When MnP-type PtSi (-2.4% biaxial strain in the (001) plane) is calculated with PBE, the energy difference ΔE with respect to the unstrained lattice is 15.45 meV per atom and the mean in-plane normal stress in the tension-positive convention is -6.809 GPa. In experiments on unstrained InSn (phase not stated), the band gap is 0 eV (a metal, no gap). When InSn [P63/mmc] (+1% biaxial strain in the (11-20) plane, other dimensions held) is calculated with PBE+D3(BJ), the computed energy gap is 0.00 eV. We ran PET-OMat-S (machine-learned potential) on MnNbP2 [P-3m1] (remark: without LO-TO splitting) and found that its top zone-centre optical mode is 354 1/cm. When Ru3Ni2 [P4/mmm, tetragonal] is calculated with SevenNet-0 (machine-learned potential), the K_0 is 251 GPa. We ran LAK on FePO3 [R3m, rhombohedral] (-1.5% biaxial strain in the (0001) plane) and found that its largest on-site spin moment is 4.061 μ_B. We ran PBE on MnFeB8 [P2/m] (-3% uniaxial strain along [001], other dimensions held) and found that its electronic density of states near the Fermi level (within about 0.2 eV) is 0.161 states/eV per atom, its spin polarization near the Fermi level is -14.54 %, its largest on-site spin moment is 0.460 μ_B and its tension-positive uniaxial stress is -28.33 GPa. We ran PBE on scheelite-type SrWO4 (+3.6% uniaxial strain along [001]) and found that its electron effective mass m* is 3.00 m_0. We ran MACE-MPA-0+D3(BJ) (machine-learned potential) on SrLaZnSbO6 [F-43m] and found that its lowest Γ-point phonon frequency excluding acoustic modes (imaginary reported as negative) is -226.8 1/cm. We ran PET-OMAD-S (machine-learned potential) on In2Sn [Fm-3m, cubic] and found that its average volume per atom is 29.9 Å³ per atom. We ran r²SCAN on Sn2SSe [R-3m, rhombohedral] and found that its average volume per atom is 25.9 Å³ per atom. We ran r²SCAN on VBN2 [P-6m2, hexagonal] (remark: not the ground state; doubtful: it includes the strain energy of another functional's geometry) and found that its formation energy is -0.03 eV per atom. When an ultrathin sheet of BN (+2% biaxial strain in its plane) is calculated with PBEsol, the electron affinity (EA) is 1.48 eV. When Mg2VO4 [Fd-3m] (spins alternating (001) planes) is calculated with LAK (remark: doubtful: the average over energy may be far from the value at the Fermi level itself, and can even change the other way), the electronic density of states near the Fermi level (within about 0.4 eV) is 0.384 states/eV per atom. We ran PBE on CaYAl8 [Cmmm, orthorhombic] (+2.4% uniaxial strain along [010], other dimensions held) and found that its electronic density of states near the Fermi level (within about 0.2 eV) is 0.516 states/eV per atom, its energy difference ΔE with respect to the unstrained lattice is 3.874 meV per atom and its tension-positive uniaxial stress is 2.558 GPa. When ScIn3O6 [R3, rhombohedral] (-2% uniaxial strain along [11-20]) is calculated with LDA, the cell parameter a is 5.425 Å, the c-axis length is 14.46 Å, the theoretical density is 6.660 g cm⁻³, the average nearest-neighbor distance ⟨d_NN⟩ is 2.076 Å, the smallest first-neighbour distance of oxygen is 2.035 Å and the largest O–ligand distance in the first coordination shell is 2.267 Å. When NbW2CN2 [P-6m2, hexagonal] (+2.4% uniaxial strain along [0001]) is calculated with LDA (VWN), the electronic density of states near the Fermi level (within about 0.2 eV) is 0.305 states/eV per atom. We ran PBE on WO2Te [P4/mmm, tetragonal] and found that its electronic density of states near the Fermi level (within about 0.2 eV) is 0.139 states/eV per atom. We ran PET-MAD-S 1.6 (machine-learned potential) on SnSi7 [P3m1, trigonal] (remark: without LO-TO splitting) and found that its top zone-centre optical mode is 494 1/cm. When HgZnSe2 [P3m1, trigonal] (+0.8% biaxial strain in the (10-10) plane) is calculated with TPSS, the energy difference ΔE with respect to the unstrained lattice is 0.179 meV per atom and the mean in-plane normal stress in the tension-positive convention is 0.604 GPa. We ran GFN1-xTB (tight binding) on Ga3AlN4 [P3m1, trigonal] (+1.2% biaxial strain in the (10-10) plane) and found that its energy difference ΔE with respect to the unstrained lattice is 2.230 meV per atom and its mean in-plane normal stress in the tension-positive convention is 2.293 GPa. Measurements on InBr (Cmcm) find a smallest direct gap of 2.33 eV (2 K, polarised reflection). We ran HSE06@PBE on InBr [Cmcm, orthorhombic] and found that its computed min. direct gap is 1.909 eV. When MgSiO3 [C2/m] (-1% biaxial strain in the (001) plane) is calculated with PBEsol, the electron effective mass m* is 0.39 m_0. Experimentally, Sc3BPb (Pm-3m) has a volume of 19.75 Å³/atom (diffraction). When antiperovskite Sc3BPb is calculated with PBE, the average volume per atom is 20.6 Å³ per atom. We ran MACE-MPA-0 (machine-learned potential) on Ca2ZrTiO4S2 [I4mm, tetragonal] and found that its average volume per atom is 16.9 Å³ per atom. We ran PET-OMat-S (machine-learned potential) on BaPbZr2O6 [Pmm2, orthorhombic] (+0.5% uniaxial strain along [001]) and found that its average volume per atom is 15.1 Å³ per atom. We ran optB86b-vdW on CoRhAl2 [P4/mmm] and found that its magnetization M is 0.05 μ_B/atom. When CuZn3O4 [C2/m] (-1.5% biaxial strain in the (001) plane, other dimensions held) is calculated with r²SCAN, the largest on-site spin moment is 0.648 μ_B. We ran HSE06@PBE on 1T-HfS2 [P-3m1, trigonal] (+2% biaxial strain in the (0001) plane, other dimensions held) and found that its computed min. direct gap is 2.862 eV. When orthorhombic SrHfO3 [Pnma, orthorhombic] (+1.2% biaxial strain in the (001) plane) is calculated with PET-OMat-S (machine-learned potential), the energy difference ΔE with respect to the unstrained lattice is 3.509 meV per atom and the mean in-plane normal stress in the tension-positive convention is 3.316 GPa. When Pb2HfTiO6 [Pmm2, orthorhombic] (-0.8% biaxial strain in the (001) plane) is calculated with PBE, the cell parameter a is 4.021 Å, the unit-cell edge length b is 7.948 Å, the c-axis length is 4.360 Å, the theoretical density is 8.780 g cm⁻³, the average nearest-neighbor distance ⟨d_NN⟩ is 2.047 Å and the smallest first-neighbour distance of lead is 2.502 Å. We ran r²SCAN on Li2O [Fm-3m, cubic] and found that its electron effective mass m* is 0.51 m_0. Experimentally, GdNi5 (P6/mmm) has a saturation moment per atom of 1.02 μB (CaCu5 type). When GdNi5 [P6/mmm, hexagonal] is calculated with LDA+U, the magnetization M is 0.99 μ_B/atom.